formula  symmetry  theory  remark  calculated bandgap [eV]  expt.
orthorhombic CdScInO₄  Pnma  TASK  -  3.08  -
triclinic (BF₃)(SOF₂)(CF₄)₂  P1  r2SCAN+D4  -  6.28  -
MnSiN2  Pna21  hybrid DFT (HSE06)  -  3.87  band gap = 3.5 eV (powder, diffuse reflectance)
trigonal ThMo₂O₈  P3̄m1  DD-r2SCANH with spin-orbit coupling  -  6.41  -
cubic MgSn₃Sb₃Te  Pm3̄m  r2SCAN+rVV10  -  0.00  -
Hg2MoO4  P21/c  hybrid DFT (HSE06)  -  3.46  -
rhombohedral MgSi₂As₂Br₂  R3̄m  hybrid DFT (HSE06)  -  2.11  -
cubic Na₂TlBi  Fm3̄m  hybrid DFT (HSE06)  without spin-orbit coupling  0.34  -
triclinic (BF₃)(CF₄)₂(SeF₄)  P1  hybrid DFT (HSE06)  -  6.72  -
CrTc2C2  P63/mmc  DFT (r2SCAN)  -  0.00  -
monoclinic CsIr₅S₈  C2/m  hybrid DFT (HSE06)  -  1.72  -
tetragonal CaErSe₂  P4/mmm  DFT (r2SCAN)  4f levels left out  0.00  -
tetragonal LiSrGa₂AlN₄  P4₂/m  hybrid DFT (HSE06)  -  3.66  -
Suzuki-phase Na₆MgBr₈  -  DD-RSH-CAM with spin-orbit coupling  -  7.34  -
InSiPS  P1  r2SCAN+rVV10  -  0.60  -
cubic Mg₄B₆O₁₂S  I4̄3m  hybrid DFT (HSE06)  -  7.29  -
Al4AsP3  Amm2  r2SCAN+rVV10  -  1.62  -
tetragonal Ac₂Hf₂O₅S₂  I4/mmm  hybrid DFT (HSE06)  -  3.54  -
monoclinic Lu₅Mo₂O₁₂  C2  r2SCAN+U  -  1.30  -
orthorhombic W₃MoAl₄B₄  Imm2  DFT (r2SCAN)  -  0.00  -
SmB3O6  C2/c  hybrid DFT (HSE06)  4f levels left out  7.45  -
tetragonal ZnGeN₂  P4̄m2  hybrid DFT (HSE06)  -  2.50  ZnGeN2 (Pna21): band gap = 3.2 eV (powder, diffuse reflectance at room temperature)
CrN2  P-6m2  DFT (r2SCAN)  -  0.58  -
cubic Sc₂O₃  -  DD-r2SCANH  -  6.69  band gap = 6.0 eV (approximate)